Simulation summary

## tetragonal K2Ba2BiSb [P-4m2]
HSE results
calculated VBM–CBM gap: 1.46 eV

## monoclinic Cs2H2STe [Pm]
evGW0@r2SCAN results
calculated VBM–CBM gap: 5.25 eV

## orthorhombic Ca4NAsTe [Cmcm]
HSE results
calculated VBM–CBM gap: 1.52 eV

## orthorhombic Hf3Se [Cmcm]
LDA results
calculated VBM–CBM gap: 0.00 eV

## BaPbLu4O8 [Amm2], -3% biaxial strain in the (001) plane
r²SCAN results
calculated VBM–CBM gap: 3.01 eV

## rhombohedral NiF3 [R-3c], constrained to the PdF3 lattice
rMS-RPBEl results
calculated VBM–CBM gap: 0.00 eV

## orthorhombic La2Cu3Si [Pmm2]
AM05 results
calculated VBM–CBM gap: 0.00 eV

## SrCu2Te2 [I4/mmm], -1.2% uniaxial strain along [100]
HSE12s+SOC results
calculated VBM–CBM gap: 1.06 eV

## trigonal AcScTeO6 [P312], ε_[0001] = -1%, uniaxial
HSE results
calculated VBM–CBM gap: 4.87 eV

## wolframite-type MgWO4 [P2/c], -0.8% biaxial strain in the (001) plane
r²SCAN results
calculated VBM–CBM gap: 3.80 eV
observed: unstrained MgWO4 (wolframite, monoclinic, P2/c): band gap 4.06 eV

## Sr2AlVO6 [Fm-3m]
HSEsol results
calculated VBM–CBM gap: 2.57 eV

## LaY2Cd [P4/mmm]
TASK results
calculated VBM–CBM gap: 0.00 eV

## TiPd7 [Fm-3m], +3% biaxial strain in the (001) plane
HSE results
calculated VBM–CBM gap: 0.00 eV

## orthorhombic HfZr2GeO8 [Cmm2]
HSE results
calculated VBM–CBM gap: 4.08 eV

## ZnGaAlS3O [P1]
HSE results
calculated VBM–CBM gap: 3.32 eV

## Ta2Ti3Mn [R-3m]
HSE results
calculated VBM–CBM gap: 0.00 eV

## rhombohedral MnFe2Pt [R-3m]
r²SCAN results
remark: not the ground state
calculated VBM–CBM gap: 0.00 eV

## CuPN2 [I-42d]
r2SCAN+rVV10 results
calculated VBM–CBM gap: 2.10 eV

## tetragonal RhSn2 [I4/mcm], ε_biax = +2% in the (001) plane, all other strains zero
TM results
calculated VBM–CBM gap: 0.00 eV
observed: unstrained RhSn2 (C16, I4/mcm): band gap 0 eV (a metal, no gap)

## trigonal BaVPO6 [P312]
HSE results
calculated VBM–CBM gap: 2.94 eV

## orthorhombic KH2I [Pmmn]
r²SCAN results
calculated VBM–CBM gap: 4.92 eV

## In [Pm-3n]
HSE results
calculated VBM–CBM gap: 0.00 eV
observed: In (I4/mmm): band gap 0 eV (a metal, no gap)

## SnGe5C2 [R3m], +1.5% biaxial strain in the (0001) plane
HSE results
calculated VBM–CBM gap: 0.00 eV

## In3AlP2Sb2 [Cmm2]
LDA results
remark: doubtful: the gap is so narrow that the bands may be crossed or inverted
calculated VBM–CBM gap: 0.13 eV